DFT results

zinc-blende Si₀.₅Ge₀.₅ by GFN1-xTB (tight binding) (remark: without LO-TO splitting) → highest-frequency Γ mode without LO–TO splitting 332 cm^-1 [observed: Si0.5Ge0.5 (diamond-type random alloy, Fd-3m): highest zone-centre phonon 490 cm⁻¹ (film, 300 K, Raman scattering)]
intermetallic Pt₅Al₃ (Pbam), biaxially strained by -1.2% in the (001) plane by PET-OMat-S (machine-learned potential) → mean atomic volume 14.7 Å^3/atom
Cu2NiSnSe4 (I-4), +1.5% biaxial strain in the (110) plane, other dimensions held by DFT-PBEsol → DOS near EF (about ±0.2 eV) 0.733 states/eV per atom, elastic strain energy 4.713 meV/atom, average in-plane stress (tensile positive) 2.235 GPa
titanium orthosilicate (P6̄m2) by MACE-MPA-0 (machine-learned potential) → softest optical mode frequency at q = 0 (negative if unstable) -63.73 cm^-1
PbCaTiSnO₆ (F4̄3m), using the PbCaHfSnO₆ cell parameters by DFT-PBEsol → average nearest-neighbor distance ⟨dNN⟩ 2.170 angstrom, average distance from the Ti site to its 6 nearest neighbors 1.981 angstrom
LaB6 (Pm-3m) by MS2 → DOS near EF (about ±0.2 eV) 0.126 states/eV per atom
hafnium zirconium tantalum nitride (HfZrTaN₃) (P3̄m1) by DFT-PBEsol → mean atomic volume 11.2 Å^3/atom
chromium hafnium nitride (CrHfN₂) (P4/mmm) by DFT-PBE → bulk elastic modulus 239 GPa
Ba2MnMoO6 (I4/mmm) by DFT-PBE (remark: not the ground state) → magnetization M 0.47 μB/atom
indium monotelluride (P6̄m2), ε_biax = +1.5% in the (0001) plane, all other strains zero by PET-OMat-S+D3(BJ) (machine-learned potential) (remark: without LO-TO splitting) → highest-frequency Γ mode without LO–TO splitting 196 cm^-1
hexagonal sodium antimonide (P6₃/mmc), [11̄00] axis strained by +3%, remaining dimensions unchanged by vdW-DF-cx → elastic strain energy 3.076 meV/atom, stress along the uniaxial loading direction (positive for tension) 1.099 GPa
lanthanum ruthenium indium silicide (La₂Ru₆InSi₃) (Pmm2), uniaxial strain ε = -3% along [001] by DFT-PBEsol → mean atomic volume 17.2 Å^3/atom
zinc chloride (C2/m) by rev-vdW-DF2 → computed VBM–CBM gap 4.02 eV
copper cobalt tin sulfide (C2) by DFT-PBEsol → mean atomic volume 18.8 Å^3/atom [observed: Cu2CoSnS4 (I-42m): volume 19.63 Å³/atom (diffraction)]
ordered Zr₀.₇₅Ti₀.₂₅Si (Pm) by PET-OMAD-S (machine-learned potential) → formation energy per atom -0.97 eV atom⁻¹
AlGaNAs (P1), Cm-ordered, unlike-pair fraction 67% by r²SCAN+rVV10 → computed VBM–CBM gap 0.00 eV
zirconium chromium germanide (ZrCr₆Ge₆) (P6/mmm) by DFT-PBE → magnetization M 0.00 μB/atom
T′-phase lanthanum cuprate by DFT-PBEsol (remark: doubtful) → DOS near EF (about ±0.2 eV) 0.126 states/eV per atom
magnesium chromate (I4₁/amd) by DFT-PBEsol → low-frequency dielectric constant 22.6
cubic perovskite CaMoO₃ (Pm3̄m), 12 GPa by DFT-PBEsol → DOS near EF (about ±0.2 eV) 0.321 states/eV per atom
TaWC (P3m1) by PET-OMat-S (machine-learned potential) → mean atomic volume 13.3 Å^3/atom
BeZnSeTe (P3m1) by optB88-vdW → formation energy per atom -0.50 eV atom⁻¹
indium antimonide (Pmmn), biaxially strained by +0.5% in the (100) plane by revPBE+D3(BJ) → mean atomic volume 27.5 Å^3/atom [observed: unstrained InSb (F-43m): volume 33.85 Å³/atom (diffraction)]
NaAsSe₂ (R3̄m) by DFT-PBEsol → computed minimum vertical band gap 1.237 eV [observed: NaAsSe2 (Pc): optical gap 1.87 eV (roughly, from a Tauc plot that assumes a direct gap, at room temperature, by diffuse reflectance, on a powder)]